TM predicts that Y2MnZrS6 (R3) (biaxially strained by +1.6% in the (10-10) plane) has a calculated bandgap energy of 1.35 eV. DD-PBE0 gives Al2TiO5 (Pnnm) (lattice parameters set to Al2SiO5 values) a calculated bandgap energy of 6.93 eV. DFT-HSE06 gives In3PAs2 (P4/mmm) (lattice parameters set to In3PSb2 values) a calculated bandgap energy of 0.00 eV. Measurements on unstrained In3PAs2 (alloy, F-43m) find a band gap of 0.7 eV (0 K, transmission edge and photoluminescence). DFT-HSE06 gives rock-salt CdTe (Fm-3m) (-0.8% uniaxial strain along [001]) a calculated bandgap energy of 0.00 eV. Experiment gives unstrained CdTe (β, F-43m) a band gap of 1.44 eV (300 K). DFT-HSE06 gives Co4ZnAl3 (P4/mmm) a calculated bandgap energy of 0.00 eV. DFT-r2SCAN predicts that ZrCrAl6 (P4/mmm) has a calculated bandgap energy of 0.00 eV. DFT-r2SCAN gives MgLaYAl (F-43m) a calculated bandgap energy of 0.00 eV. DFT-HSE06 gives ScSi2 (Fm-3m) a calculated bandgap energy of 0.00 eV. DFT-HSE06 predicts that TiRh2Ga (Fm-3m) has a calculated bandgap energy of 0.00 eV. DFT-HSE06 gives a nanosheet of TiSn3Se8 (uniaxial strain of +1.5% in the sheet plane, transverse to the shortest primitive vector) a calculated bandgap energy of 0.51 eV. HSE06+D3(BJ) predicts that YCu2Sc2Te2O4 (I4/mmm) (lattice parameters set to YCu2Bi2Te2O4 values) has a calculated bandgap energy of 0.00 eV. revTPSS predicts that SrSn2Se3 (Immm) has a calculated bandgap energy of 0.65 eV.